Computed values

Within r²SCAN0, ZnB12O14(OH)10 (P21/c) is found to have a volume of 8.8 Å³/atom. Experiment gives it a volume of 8.94 Å³/atom (296 K, diffraction).
Na₂Zn₃(SeO₃)₄ (C2/c) was studied in rVV10, where its volume equals 14.5 Å³/atom. In experiments on it, the volume is 14.16 Å³/atom (293 K, diffraction).
CuFeS2 (I-42d) was studied in PBE0, where its volume equals 18.6 Å³/atom. In experiments on it, the volume is 18.22 Å³/atom (diffraction).
TlTaS₃ (Pnma) was studied in vdW-DF-cx, where its volume equals 22.5 Å³/atom. Experimentally, it has a volume of 22.97 Å³/atom (diffraction).
Within r²SCAN+D4, AlCl₃ (C2/m) is found to have a volume of 22.4 Å³/atom. Measurements on AlCl3 (C2/m) find a volume of 22.09 Å³/atom (diffraction).
Li2Pt3B (P4332) was studied in BLYP, where its volume equals 13.9 Å³/atom. As measured, it has a volume of 12.84 Å³/atom (diffraction).
Within PBE, Ba2CuTeO6 (C2/m) (remark: it relaxed far from the starting structure) is found to have a volume of 15.2 Å³/atom. Experiment gives Ba2CuTeO6 (I4/m) a volume of 13.50 Å³/atom (diffraction).
A-type Pr2O3 (P-3m1) was studied in PBEsol, where its volume equals 15.5 Å³/atom. Experimentally, Pr2O3 (P321) has a volume of 15.40 Å³/atom (diffraction).
Bi3(TeO6)(BO3) (P63) was studied in r2SCAN, where its volume equals 14.1 Å³/atom. Experiment gives it a volume of 13.97 Å³/atom (293 K, diffraction).
ZnCr₂O₄ (Fd3̄m) was studied in PBEsol, where its volume equals 10.1 Å³/atom. When it is measured, the volume is 10.32 Å³/atom (298 K, diffraction).
anti-CdCl2-type Y₂C was studied in r²SCAN0, where its volume equals 23.1 Å³/atom. Experimentally, it has a volume of 22.71 Å³/atom (diffraction).
Within r2SCAN, CdI2-type VCl2 (P-3m1) is found to have a volume of 22.6 Å³/atom.